formula & space group & theory & remark & computed E$_{g}$ [eV] & lab value \\
\hline
rhombohedral Ti$_{2}$MnZnO$_{6}$ & R3, #146 & HSE06 & - & 3.3 & - \\
monoclinic SnSrBr$_{4}$ & C2/m, #12 & HSE06 & - & 3.3 & - \\
orthorhombic VLi$_{3}$O$_{4}$ & Pmn2$_{1}$, #31 & HSE06 & - & 5.7 & optical gap 3.87 eV (single crystal, UV-visible transmission edge) \\
monoclinic Hg$_{3}$TeSe$_{2}$ & Cc, #9 & HSE06 & - & 0.0 & - \\
3R-AlCuO$_{2}$ & - & r2SCAN+U & - & 2.6 & - \\
PbS2 & P63mc & optB88-vdW & - & 0.0 & - \\
monoclinic NbAs$_{3}$O$_{8}$ & Pc, #7 & r2SCAN+rVV10 & - & 2.4 & - \\
K2TeO3 & P-3 & DD-r2SCANH with spin-orbit coupling & - & 6.7 & - \\
orthorhombic Ag$_{3}$AsSe$_{4}$ & Pmn2$_{1}$, #31 & HSE06 & - & 0.9 & - \\
ZnInAsSe & Pmn21 & HSE06 & - & 1.1 & - \\
orthorhombic SiS$_{2}$ & Fdd2, #43 & HSE06+D3 & - & 4.2 & - \\
monoclinic DySb$_{3}$S$_{6}$ & P2$_{1}$/m, #11 & HSE06 & 4f levels left out & 1.5 & - \\
orthorhombic MgB$_{2}$O$_{4}$ & Pbcn, #60 & HSE06 with spin-orbit coupling & - & 7.1 & - \\
cubic HfSr$_{6}$Se$_{8}$ & Fm$\bar{3}$m, #225 & an optimally tuned hybrid with spin-orbit coupling & - & 3.7 & - \\
AgCdInSe3 & I-42d & HSE06 & - & 1.1 & - \\
Aurivillius-phase Nb$_{2}$Bi$_{2}$SrO$_{9}$ & Cmc2$_{1}$, #36 & HSEsol & - & 3.6 & band gap 3.43 eV (orthorhombic) \\
NaGaGe2O6 & C2/c & HSE06 & - & 4.8 & - \\
monoclinic IrBiO$_{4}$ & C2/c, #15 & r2SCAN & - & 0.0 & - \\
Cu3AsTe4 & I-42m & r2SCAN+rVV10 & - & 0.0 & - \\
In2Ga4O9 & P-3c1 & HSE06 & - & 3.8 & - \\
monoclinic Al$_{4}$CdAs$_{4}$S & Cm, #8 & G0W0 with spin-orbit coupling & - & 2.8 & - \\
tetragonal AlGaAg$_{2}$Te$_{4}$ & I$\bar{4}$, #82 & HSE06 & - & 1.6 & - \\
MnTi2S6 & C2/m & r2SCAN & - & 0.3 & - \\
monoclinic MoLuO$_{4}$ & C2/c, #15 & r2SCAN0 & - & 2.6 & - \\
cubic Hf$_{4}$C$_{3}$N & Pm$\bar{3}$m, #221 & r2SCAN & - & 0.0 & - \\
wurtzite LaN & - & TASK & - & 2.3 & - \\
rhombohedral Al$_{2}$CS & R$\bar{3}$m, #166 & evGW0 & - & 4.0 & - \\
Er₂FeGa₈ & #123 & r2SCAN & 4f levels left out & 0.0 & - \\
hexagonal Al$_{3}$Ir & P6$_{3}$/mmc, #194 & LDA & - & 0.0 & - \\
CaAl2SnAs4 & I-42m & r2SCAN+rVV10 & - & 1.4 & - \\
orthorhombic Al$_{2}$CoY & Cmcm, #63 & PBEsol & - & 0.0 & - \\
perovskite GaLuO$_{3}$ & Pnma, #62 & r2SCAN & - & 4.7 & - \\